Task: estimate the DFT (r2SCAN) result for K3NaMo2O8 (space group C2/c).
Answer: volume 16.9 Å3/atom
Measurements on it find a volume of 17.14 Å³/atom (290 K, diffraction).

Task: estimate the DFT (PBE) result for tetragonal Pt₂Cu (space group I4/mmm).
Answer: volume 14.4 Å3/atom

Task: estimate the r2SCAN+rVV10 result for ThCu2Si2 (space group I4/mmm).
Answer: volume 16.4 Å3/atom

Task: estimate the HSE06+D3 result for tetragonal LaOI (space group P4/nmm).
Answer: volume 24.7 Å3/atom
Experimentally, LaOI (P4/nmm) has a volume of 26.12 Å³/atom (diffraction).

Q: What does r2SCAN+rVV10 give for tetragonal BaMgSbF (space group P4/nmm)?
A: The volume is 25.6 Å3/atom.

Task: estimate the DFT (r2SCAN) result for trigonal RbHo₃Al₁₀C₁₀ (space group P3̄m1).
Answer: volume 13.1 Å3/atom

Q: What does DFT (r2SCAN) give for GdCu2Si2 (space group I4/mmm)?
A: The volume is 15.8 Å3/atom.
In the lab, it shows a volume of 15.37 Å³/atom (diffraction).

Q: What does DFT (r2SCAN) give for tetragonal CuGaCl₄ (space group P4̄2c)?
A: The volume is 24.9 Å3/atom.
Experimentally, it has a volume of 24.90 Å³/atom (288 K, diffraction).

Task: estimate the r2SCAN+rVV10 result for Li2SnS3 (space group C2/m).
Answer: volume 18.0 Å3/atom
Experimentally, Li2SnS3 (C2/c) has a volume of 18.06 Å³/atom (296 K, diffraction).

Q: What does DFT (r2SCAN) give for La3Mg3Ni2Au (space group P-6)?
A: The volume is 23.3 Å3/atom.

Task: estimate the DFT (r2SCAN) result for SrLaAlO4 (space group Cmcm).
Answer: volume 12.7 Å3/atom

Task: estimate the DFT (r2SCAN) result for tetragonal KSr₂PdH₅ (space group I4/mcm).
Answer: volume 16.1 Å3/atom